DFT results

Formula; Space group; System; Functional; Remark; Result; experiment
Sc3Ru2Co; Cmmm; (0 1 0) face, slab thickness = 6.6 Å; HSE; -; calculated energy gap 0.00 eV; -
delta-FeAl3Si2; Pbcn; -; BLYP; doubtful: it includes the strain energy of another functional's geometry; formation energy from the elements -0.13 eV per atom; -
TiRu4Si2Ge; Pmmm; -; GGA-PBEsol; -; "G_Hill 108.6 GPa; E_VRH 285.5 GPa; alloy formation enthalpy from the Pmmm parent compounds TiRu4Si3 and TiRu4Ge3 10.76 meV atom⁻¹; Hill-averaged Poisson ratio 0.315; longitudinal sound speed in the polycrystalline material 6.593 km/s; shear sound speed (polycrystalline) 3.427 km/s"; -
VCo2Si3; R3m; (11-20) face, slab thickness = 5.6 Å; HISS; -; calculated energy gap 0.00 eV; -
CsCl-type CaPd; Pm-3m; (1 1 0) face, slab thickness = 12.3 Å; HISS; -; calculated energy gap 0.00 eV; -
YPo; Fm-3m; -; PET-MAD-S 1.6 (machine-learned potential); -; atomic volume 31.7 Å³ per atom; volume 30.53 Å³/atom (diffraction)
K3P; P63/mmc; -; GGA-PBEsol; -; "density 1.795 g/cm3; average nearest-neighbor distance 3.269 Å; unit-cell parameter a 5.636 Å; cell length c 9.970 Å; mean bond length at the K site for 9-fold coordination 3.565 Å"; a = 5.691, c = 10.05 Å (Na3As type)
Sc6Sn2Si; P31m; niobium-on-scandium substitution (12-fold site), 1 in every 18 substituted; HSE; -; average DOS within approximately ±0.4 eV of the Fermi level 0.790 states/eV per atom; -
Pd5AgSi; P4/mmm; Pb substituting for Ag, 1 in 4; HISS; -; average DOS within approximately ±0.4 eV of the Fermi level 0.261 states/eV per atom; -
Cd2SeTe; Pmc21; -; MACE-MPA-0 (machine-learned potential); -; formation energy from the elements -0.56 eV per atom; -
K3HfTa2O9; P-3m1; neutral carbon interstitial, supercell size: 45 atoms; r²SCAN; -; maximum atomic displacement in the host lattice 0.639 Å; -
TiTaCo2Al2Ni2; Cm; -; BEEF-vdW; doubtful: it includes the strain energy of another functional's geometry; alloy formation enthalpy from the Pmm2 parent compounds TiTaCo2Al4 and TiTaCo2Ni4 -16.65 meV atom⁻¹; -
Nb2WTiC4; R3m; -; r²SCAN; -; average DOS within approximately ±0.2 eV of the Fermi level 0.339 states/eV per atom; -
AgZn3GaS5; P1; indium-on-zinc substitution (site 4 of 6), 1 in every 12 substituted; r2SCAN+D3(BJ); -; "total spin magnetic moment of the cell 0.931 Bohr magnetons; maximum local spin moment 0.226 Bohr magnetons"; -
MoO2Cl2; Cc; neutral Mo interstitial, 30-atom cell; HSE; doubtful; calculated max. energy gap near E_F 1.091 eV; -
TiVNi2Si2Ge2; Fmmm; -; GGA-PBEsol; -; average DOS within approximately ±0.4 eV of the Fermi level 0.629 states/eV per atom; -
V4Rh4Co; I4/mmm; (001) surface, 3.6 Å film; r2SCAN+rVV10; -; surface energy per unit area 2.99 J/m²; -
Sc2GeSe4; R3m; neutral selenium vacancy (site 1 of 4), supercell size: 28 atoms, reference: pure elements; rev-vdW-DF2; doubtful: it includes the strain energy of another functional's geometry; defect formation enthalpy ΔH_f 2.22 eV; -
molybdenum diarsenide; C2/m; (1 1 0) face, slab thickness = 6.1 Å; GGA-PBEsol; -; average DOS within approximately ±0.2 eV of the Fermi level 0.743 states/eV per atom; -
Hf2ZrC2N; P3m1; boron-on-carbon substitution (next to 6 Hf), 25% B-doped; optB86b-vdW; -; average DOS within approximately ±0.4 eV of the Fermi level 0.243 states/eV per atom; -
RbCrSe2; R-3m; neutral interstitial rubidium, supercell size: 28 atoms; PBEsol+DMFT; -; "long-time d-shell moment in the paramagnet (maximum over sites) 3.471 Bohr magnetons; maximum instantaneous local moment of a d shell 3.641 Bohr magnetons"; -
U4ReOsAl6; P-3m1; (10-10) face, slab thickness = 9.0 Å; GGA-PBEsol; doubtful: the cells may differ in a second way, such as a distortion that only some of them made, so their differences needn't come from the stated change; magnetic moment 0.21 μ_B/atom; -
ZrCuGaGe; P4/nmm; neutral germanium vacancy, supercell size: 32 atoms; optPBE-vdW; -; average DOS within approximately ±0.4 eV of the Fermi level 0.552 states/eV per atom; -
bismuth selenide bromide; P63mc; two-dimensional (2D) nanosheet, 1-layer-thick film; PBEsol+D3; doubtful; CBM depth below vacuum 5.01 eV; -
Cu2TeCl6; -; neutral copper on the tellurium site in a sheet, supercell size: 36 atoms; r²SCAN; -; "total spin magnetic moment of the cell 1 Bohr magnetons; maximum local spin moment 0.581 Bohr magnetons"; -
BaPdP; I41md; -; TM; -; average DOS within approximately ±0.2 eV of the Fermi level 0.590 states/eV per atom; -
YAgSn; P63mc; (10-10) face, slab thickness = 12.1 Å; HSE; -; calculated energy gap 0.00 eV; -
hexagonal cadmium(II) selenide; -; rhenium-on-cadmium substitution, 1 in every 18 substituted; HSE; -; "calculated max. energy gap near E_F 1.012 eV; calculated gap between the highest occupied and lowest unoccupied levels 0.000 eV"; undoped CdSe (P63mc): band gap 1.74 eV (300 K)
Ti2TaSb; P4/mmm; -; GGA-PBEsol; -; formation energy from the elements -0.36 eV per atom; -
Sc5TeSe5; P-1; Cl substituting for Se (site 3 of 3), 1 in 15; optB88-vdW; -; average DOS within approximately ±0.4 eV of the Fermi level 0.533 states/eV per atom; -
V2Ru; P-3m1; (10-10) surface, 10.7 Å film; GGA-PBEsol; -; work function 3.97 eV; -
Y2CuAs2; P63/mmc; -; HSE; doubtful: it includes the strain energy of another functional's geometry; formation energy from the elements -1.38 eV per atom; -